Task: estimate the r2SCAN+D3(BJ) result for orthorhombic CuBiSeCl₂ (space group Cmcm) (biaxial ε∥ = +0.8%, (001) plane).
Answer: unit-cell parameter a 4.134 Å, b 12.81 Å, c lattice constant 8.639 Å, density 6.134 g/cc, average nearest-neighbor distance 2.607 Å and minimum first-shell distance around Cl 2.799 Å

Q: What does rev-vdW-DF2 give for trigonal ReMoS₃Se (space group P3m1)?
A: The electronic density of states near the Fermi level (within about 0.2 eV) is 0.532 states/eV per atom, the spin polarization near EF is 12.61 % and the largest local spin magnetic moment μ_spin is 0.366 μB.

Task: estimate the PBE result for tetragonal CsRbCl₂ (space group P4/mmm) (remark: without LO-TO splitting).
Answer: ω_max(Γ) 143 cm^-1

Q: What does LDA give for trigonal MgBe₂P₂ (space group P-3m1) (-0.8% [11-20] uniaxial strain)?
A: The unit-cell parameter a is 3.598 Å, the c lattice constant is 6.138 Å, the density is 2.528 g/cc, the average nearest-neighbor distance is 2.266 Å, the minimum first-shell distance around Be is 2.173 Å and the largest Be–ligand distance in the first coordination shell is 2.205 Å.
Experiment gives unstrained MgBe2P2 (P-3m1) a = 3.65, c = 6.222 Å (Guinier X-ray powder diffraction).

Task: estimate the PW91 result for monoclinic Pd₂Ni₂SiGe₃ (space group Pm) (biaxial ε∥ = +1%, (001) plane).
Answer: computed band gap Eg 0.00 eV

Q: What does PBE+D3 give for LiAsSe2 (space group P4/mmm) (remark: doubtful)?
A: The electronic density of states near the Fermi level (within about 0.2 eV) is 0.197 states/eV per atom, the Fermi velocity averaged over the Fermi surface is 3.704 10⁵ m/s and the total energy with respect to the C2/m structure is 69.04 meV per atom.

Q: What does PBE give for trigonal Al₂NP (space group P3m1) (+1.2% [1-100] uniaxial strain) (remark: doubtful: the k-mesh, or the interpolation on it, may be too coarse)?
A: The min. optical phonon freq. at Γ (imag. as negative) is 146.9 cm^-1.

Q: What does PBE give for orthorhombic Li₂BiSbS₄ (space group Pmma) (at a pressure of 1.5 GPa)?
A: The average volume per atom is 20.6 Å3/atom.